DFT results

Fe2RuNi2 (space group R-3m) was studied in MACE-MPA-0 (machine-learned potential), where its average volume per atom equals 12 Å3/atom.

ordered Hf0.5Ti0.5I4 (space group P2) was studied in GGA-PBE (remark: doubtful), where its CBM effective mass equals 2.19 m0.

Within GGA-PBEsol, TiTaNb2N4 (space group R-3m) is found to have a DOS within ~0.2 eV of EF of 0.421 states/eV per atom.

Within GGA-PBEsol, ordered Ge0.25Si0.75O2 (space group P312) (P312 order with 50% unlike pairs) is found to have a ΔHf of -2.6 eV/atom.

LiAuCuTl (space group F-43m) (on the lattice of LiAuCuAl) was studied in GGA-PBEsol, where its DOS within ~0.2 eV of EF equals 0.231 states/eV per atom and its mean Fermi speed equals 13.08 10⁵ m/s.

Within GGA-PBEsol, ordered Hf0.25Zr0.75O2 (space group Amm2) (-1% biaxial strain in the (001) plane) is found to have an average volume per atom of 11 Å3/atom.

Experiment gives AlN (P63mc) a static permittivity of 9.14 (wurtzite, quoted from earlier experiment). wurtzite aluminum nitride (space group P6_3mc) was studied in PBE+D3(BJ)-ATM, where its εs equals 9.

Within PBE0@PBE, InAlPAs (space group P3m1) (-1% biaxial strain in the (0001) plane) is found to have a calculated direct gap Eg,dir of 2.654 eV.

Within revTPSS, Si7C3Ge4 (space group R3m) is found to have a calculated band gap of 0.0 eV.

Within GGA-PBE, VMn3O8 (space group Pmmm) (+0.5% biaxial strain in the (010) plane) is found to have a calculated band gap of 0.0 eV.

Ce2HfO6 (space group I4/mmm) was studied in GGA-PBEsol, where its total energy with respect to the P-3m1 structure equals 16.97 meV atom⁻¹.

TaP (tantalum phosphide) (space group P-62m) was studied in GGA-PBEsol, where its DOS within ~0.2 eV of EF equals 0.350 states/eV per atom.